DFT (LDA) gives ZrWMo2N4 (P2/m, no. 10) (under 3 GPa) a density of states within about 0.2 eV of the Fermi energy of 0.450 states/eV per atom.
rev-vdW-DF2 gives Pb4SSe3 (P4/mmm) a mean atomic volume of 29 Å3/atom.
DFT (LDA) predicts that LiZnAuSn (F-43m, no. 216) has a density of states within about 0.2 eV of the Fermi energy of 0.229 states/eV per atom and an average Fermi velocity of 10.73 10⁵ m/s.
PBE0@PBE predicts that matlockite (PbFCl) (P4/nmm, no. 129) (under 4 GPa) has a calculated lowest direct bandgap of 5.298 eV. When PbFCl (P4/nmm) at ambient pressure is measured, the optical gap is 4.59 eV (single crystal, transmission edge).
MS2 predicts that a 2D sheet of TaAsBr has a density of states within about 0.2 eV of the Fermi energy of 1.020 states/eV per atom.
DFT (LDA) predicts that Ti3Co3Ge2Si (P-6, no. 174) has a density of states within about 0.2 eV of the Fermi energy of 0.817 states/eV per atom and a maximum site-projected spin moment of 0.001 μ_B.
PET-OMat-S (machine-learned potential) predicts that alpha-cristobalite GeO2 (P4_12_12, no. 92) (+1.2% (001) biaxial strain) has an energy difference ΔE with respect to the unstrained lattice of 0.703 meV/atom and a mean in-plane stress (negative in compression) of 0.559 GPa.
LDA+SOC gives rock-salt AlAs a density of states within about 0.2 eV of the Fermi energy of 0.399 states/eV per atom and an average Fermi velocity of 7.262 10⁵ m/s.
LAK predicts that In6AlP5As2 (R3m, no. 160) (+3% (0001) biaxial strain) has a calculated energy gap of 1.2 eV.
DFT-PBE gives a 2D sheet of HfSnSe4 (uniaxial Δa/a_0 = +1%, with a the shortest lattice vector) an a of 3.790 Å, a lattice parameter b of 6.751 Å, a mean nearest-neighbour distance of 2.707 Å, a thickness t measured between outermost atomic centres of 3.180 Å, a smallest first-neighbour distance of selenium of 2.693 Å and a maximum distance from Se to its first-shell neighbors of 2.805 Å.
DFT-PBEsol gives In2CTe (R3m) (-2% biaxial strain in the (0001) plane) an ε_zz (z normal to the (0001) plane) of 0.970 %.
PET-MAD-S 1.6+D3(BJ) (machine-learned potential) predicts that PbGePAs (R3m, no. 160) (under 2 GPa) has a mean atomic volume of 27 Å3/atom.
LDA (VWN) predicts that HfSeS (P-3m1, no. 164) (+3% (0001) biaxial strain) has a directional harmonic mean hole mass ⟨1/m_h*⟩⁻¹ of 0.263 m0.
MACE-MPA-0 (machine-learned potential) gives LiAlHf2O6 (Pmm2, no. 25) (remark: without LO-TO splitting) an ω_max(Γ) of 824 cm⁻¹.
DFT (LDA) predicts that NiAgCo2 (P4/mmm, no. 123) has a calculated energy gap of 0.0 eV.
HSE06@PBE predicts that a 2D sheet of BiSb3Se3Te3 (+2% in-plane uniaxial strain perpendicular to the shortest lattice vector) has a calculated energy gap of 1.1 eV.